DFT-r2SCAN gives the rubidium europium molybdenum oxide Rb5EuMo4O16 (P2/m) a mean atomic volume of 18.0 Å3/atom. In experiments on Sr2IrO4 (I41/acd), the volume is 13.89 Å³/atom (diffraction). DFT-r2SCAN gives the strontium iridium oxide Sr2IrO4 (I4/mmm) a mean atomic volume of 13.8 Å3/atom. DFT-r2SCAN gives BaPd2In2 (I4/mmm) a mean atomic volume of 24.8 Å3/atom. DFT-r2SCAN predicts that the lead gallium sulfide Pb2Ga2S5 (Pbca) has a mean atomic volume of 23.6 Å3/atom. r2SCAN+rVV10 predicts that RbTl5Cl6 (C2/m) has a mean atomic volume of 32.6 Å3/atom. r2SCAN+rVV10 gives Cs5 F3 H2 (C2/m) a mean atomic volume of 29.2 Å3/atom. DFT-r2SCAN predicts that the radium strontium rhodium oxide Ra2SrRhO6 (Fm-3m) has a mean atomic volume of 16.0 Å3/atom. DFT-r2SCAN gives intermetallic CaMgRh (Pnma) a mean atomic volume of 21.0 Å3/atom. r2SCAN+rVV10 gives CH4BaN6O4 (P-1) a mean atomic volume of 10.4 Å3/atom. DFT-r2SCAN predicts that the barium niobium fluoride BaNbF6 (R-3m) has a mean atomic volume of 23.9 Å3/atom. DFT-r2SCAN predicts that LiPuS2 (R-3m) has a mean atomic volume of 21.6 Å3/atom. DFT-r2SCAN predicts that Zr3Co3Si (C2/m) has a mean atomic volume of 15.9 Å3/atom.